DFT-LDA run on InGaAl2N4 in I-4, (100) surface, 11.5 Å film finished: ionization potential (IP) = 4.9 eV
DFT (PBEsol) run on (010) monoclinic Al2GeO7Si surface in #8, 3.9 Å thick film finished: ionization potential (IP) = 5.7 eV
rSCAN run on tetragonal S2Si in #137, freestanding sheet, number of layers: 4 finished: ionization potential (IP) = 5.9 eV
RPBE+D3 run on (0001) trigonal O2Sn surface in #154, 14.6 Å thick film finished: ionization potential (IP) = 7.2 eV; vs lab value: O2Sn (rutile, P42/mnm): ionisation energy 8.5 eV
AM05 run on SrCu2O3 in Pmmn, (100) surface, 7.9 Å film finished: ionization potential (IP) = 4.0 eV
r2SCAN meta-GGA run on CaF2 in Pnma, (010) surface, 3.6 Å film finished: ionization potential (IP) = 9.7 eV; vs lab value: CaF2 (Fm-3m): ionisation energy 11.96 eV (printed as work function, counted from valence band top)
HSE06 hybrid DFT run on orthorhombic Cl2Mg in #51, freestanding sheet, number of layers: 3 finished: ionization potential (IP) = 8.6 eV
PBE+D3(BJ) run on In2TeSe in R3m, sheet, 2 layers (remark: doubtful) finished: ionization potential (IP) = 5.1 eV
DFT-LDA run on (11-20) rhombohedral GaLiTe2 surface in #160, 19.8 Å thick film finished: ionization potential (IP) = 5.2 eV
DFT (PBEsol) run on FeAsS in P21/c, (010) surface, 11.2 Å film (remark: doubtful) finished: ionization potential (IP) = 4.9 eV
LAK run on PtS2Se2Zr, freestanding sheet (remark: doubtful) finished: ionization potential (IP) = 6.1 eV
DFT (PBE) run on (0001) β-N4Si3 surface, 7.3 Å thick film finished: ionization potential (IP) = 5.8 eV